Benchmark for K3Nb3O6(BO3)2 (P-62m)

Volume: measured: 13.29 Å³/atom (diffraction) | calculated: GGA-PBEsol 13.1 Å³/atom; r²SCAN 13.15 Å³/atom; MACE-MPA-0 (machine-learned potential) 13.74 Å³/atom; r²SCAN+rVV10 13.06 Å³/atom
Lattice constant c: measured: 3.983 Å (diffraction) | calculated: GGA-PBE 3.931 Å; r²SCAN 3.898 Å
Lattice constant a: measured: 8.779 Å (diffraction) | calculated: r²SCAN 8.828 Å; GGA-PBE 8.893 Å